Q: What does r²SCAN give for the (001) RuIn₃ surface (P4₂/mnm) (7.2-Å-thick slab)?
A: The work function is 4.30 eV.

Q: What does GGA-PBE give for HfTi₂GeO₈ (C222)?
A: The calculated widest gap near the Fermi level is 2.448 eV and the calculated gap between filled and empty levels is 2.448 eV.

Q: What does SevenNet-0+D3(BJ) (machine-learned potential) give for Ta₂O₅ (Cmmm)?
A: The volume is 14.0 Å³/atom.
In the lab, Ta2O5 (Pmmm) shows a volume of 12.73 Å³/atom (diffraction).

Task: estimate the r²SCAN result for MgZnSnGeO6 (R3).
Answer: mean electron effective mass 0.28 m_e

Q: What does GGA-PBEsol give for a neutral Zn-on-P antisite defect in chalcopyrite ZnSnP₂ (calculated in a cell of 32 atoms)?
A: The mean outward shift of the defect site's first shell of neighbours is 0.121 Å and the largest shift of a host atom is 0.341 Å.

Task: estimate the vdW-DF result for a free-standing 2D crystal of HfTaSSe₃ (Cm) (2-layer-thick film).
Answer: work function 5.01 eV

Task: estimate the SCAN result for the (010) monoclinic HfO₂ surface (P2₁/c) (10.3-Å-thick slab).
Answer: ionization energy 3.84 eV

Q: What does MACE-MPA-0 (machine-learned potential) give for In₄GaSb₅ (R3m) (remark: without LO-TO splitting)?
A: The highest zone-center phonon frequency is 189 cm-1.

Q: What does GGA-PBE give for FeCuIr₄Se₈ (F-43m) (remark: not the ground state)?
A: The lattice constant a is 10.45 Å.

Q: What does GGA-PBEsol give for the (010) surface of Au2O3 (Fdd2) (9.6 Å film)?
A: The electron affinity is 6.34 eV.

Task: estimate the GGA-PBE result for the (11-20) surface of wurtzite AlP (P63mc) (3.9 Å film).
Answer: ionization energy 5.98 eV

Task: estimate the PBE+D3 result for S substituting for F in LiF2H (R-3m) (1 in 16).
Answer: substitution energy 6.20 eV

Task: estimate the GGA-PBEsol result for RuFe₂Pd (P4/mmm) (remark: not the ground state).
Answer: formation energy 0.19 eV/atom

Task: estimate the GGA-PBEsol result for the (110) surface of CoTi (Pm-3m) (4.2 Å film) (remark: doubtful).
Answer: density of states within about 0.2 eV of the Fermi level 0.899 states/eV per atom

Task: estimate the r²SCAN result for Pb₂FeTaO₆ (P4/mmm) (remark: not the ground state).
Answer: net magnetic moment 0.48 μB/atom

Task: estimate the GGA-PBEsol result for gamma-MoC (P-6m2).
Answer: density of states within about 0.2 eV of the Fermi level 0.210 states/eV per atom and mean Fermi velocity 5.747 10⁵ m/s